Simulation summary

Within MACE-MPA-0 (machine-learned potential), AgMn₂GaTe₄ (I4̄2m) (fixed AgZn₂GaTe₄ cell) is found to have a lowest optical phonon at the zone centre (negative if imaginary) of 35.19 cm⁻¹.
SrAlInSnO₆ (R3) was studied in r²SCAN (remark: without LO-TO splitting), where its highest zone-center phonon frequency equals 687 cm-1.
Within GGA-PBEsol, RbCdP (P6₃/mmc) (remark: without LO-TO splitting) is found to have a highest zone-center phonon frequency of 273 cm-1.
ZrSn₂S₂Se₄ (C2/m) (under 0.5 GPa) was studied in r²SCAN+D3(BJ), where its computed band gap equals 0.5 eV.
Within r²SCAN, ordered Zn₂Se₀.₅S₀.₅Po (I4̄) ([110] axis strained uniaxially by +1%) is found to have an energy relative to the unstrained cell of 0.527 meV/atom and a uniaxial stress, positive in tension of 0.648 GPa.
Within GGA-PBEsol, Sc3InGaN5 (R3m) is found to have an elastic Debye temperature of 648.4 K.
Within rev-vdW-DF2, Y₂ZrInN (P4/mmm) is found to have a volume of 21 Å³/atom.
Within r²SCAN+D3(BJ), BiTeF (P3m1) is found to have a volume of 25 Å³/atom.
YSc₃C₂S₂ (P3m1) was studied in SevenNet-0 (machine-learned potential) (remark: without LO-TO splitting), where its highest zone-center phonon frequency equals 499 cm-1.
LaIr₂In₂ (I4/mmm) was studied in MACE-MPA-0 (machine-learned potential), where its formation energy equals -0.2 eV/atom.
Within RPA@r²SCAN, cubic zirconium monophosphide is found to have a formation energy of -1.4 eV/atom.
Within HSE06, BaPdPt₂O₆ (Cmmm) is found to have a lowest optical phonon at the zone centre (negative if imaginary) of 78.88 cm⁻¹.
Within GGA-PBEsol, Zr₆BSi₂ (P6̄2m) (fixed Ti₆BSi₂ cell) is found to have a resistivity from phonons at 300 K (in the basal plane) of 102.8 μΩ cm, a resistivity from phonons at 300 K (along c) of 32.45 μΩ cm, an electron-phonon coupling constant λ of 0.808 and an electrons' mean free path at 300 K of 2.138 nm.
Within GGA-PBEsol, Ag₂PbGeCl₆ (R3) is found to have a bulk modulus of 23 GPa.
Within PET-MAD-S 1.6 (machine-learned potential), Cs₂KLa₃Te₆ (C2/m) is found to have a bulk modulus of 24 GPa.
wurtzite magnesium telluride (P6₃mc) ([112̄0] axis strained uniaxially by -2%) was studied in PET-MAD-S 1.6 (machine-learned potential), where its lowest optical phonon at the zone centre (negative if imaginary) equals 35.56 cm⁻¹.
Within GGA-PBEsol, LiTiPdIn (F4̄3m) is found to have a volume of 16 Å³/atom.
Within MS1, cobalt monosilicide (Pnma) is found to have a density of states within about 0.4 eV of the Fermi level of 0.432 states/eV per atom.
SrNiCuSi (R3m) (on the lattice of SrNiCuGa) was studied in GGA-PBEsol, where its phonon-limited resistivity at 300 K equals 16 μΩ cm.
LiAuH₂ (R3̄m) ([0001] axis strained uniaxially by -3%) was studied in PBEsol on HSE06 bands + spin-orbit coupling (remark: doubtful), where its hole mobility at 300 K (mean over directions) equals 536.4 cm²/(V s), its hole mobility at 300 K (along the stress) equals 115.1 cm²/(V s) and its hole mobility at 300 K (across the stress, on average) equals 747.0 cm²/(V s).
Within HSE06, CdAlSiN3 (P21) (-3% biaxial strain in the (100) plane) is found to have a lowest optical phonon at the zone centre (negative if imaginary) of 119.8 cm⁻¹.
Ag₂ZnSiO₄ (Pc) was studied in revPBE0, where its computed band gap equals 3.0 eV.
Within r²SCAN, Cu2O (Cmcm) is found to have a volume of 13 Å³/atom. Experimentally, Cu2O (Pn-3m) has a volume of 12.97 Å³/atom (diffraction).
Within GGA-PBEsol, ordered Cd₀.₄Zn₀.₆S₀.₄Te₀.₆ (R3m) (under 1 GPa) (remark: without LO-TO splitting) is found to have a highest zone-center phonon frequency of 318 cm-1.
Within r²SCAN, BaMgB2O5 (C2) (+1% biaxial strain in the (100) plane) is found to have an energy relative to the unstrained cell of 0.899 meV/atom and a mean in-plane stress, positive in tension of 1.095 GPa.
TiTaW₂Si₂ (Fmm2) was studied in r²SCAN, where its density equals 12.11 g/cm³, its mean distance to the nearest neighbour equals 2.542 Å, its lattice constant a equals 4.979 Å, its lattice constant b equals 8.565 Å, its lattice constant c equals 8.397 Å and its mean distance from the Ti site to its 15 nearest neighbours equals 2.944 Å.
YScGe2O7 (C2) was studied in r²SCAN (remark: without LO-TO splitting), where its highest zone-center phonon frequency equals 914 cm-1.
ordered ScP₀.₂₅Sb₀.₇₅ (Cmmm) was studied in mBEEF, where its volume equals 24 Å³/atom.
NiCo₃ (Pm3̄m) was studied in EAM (force field) (remark: without LO-TO splitting), where its highest zone-center phonon frequency equals 317 cm-1.
Sr2Cu2InSi (P4mm) was studied in HSE06, where its computed band gap equals 0.0 eV.
Within GGA-PBEsol, Al₄NP₃ (Amm2) is found to have a bulk modulus of 98 GPa.
HfPt3B (Pm-3m) was studied in HSE06, where its lowest optical phonon at the zone centre (negative if imaginary) equals -101.7 cm⁻¹.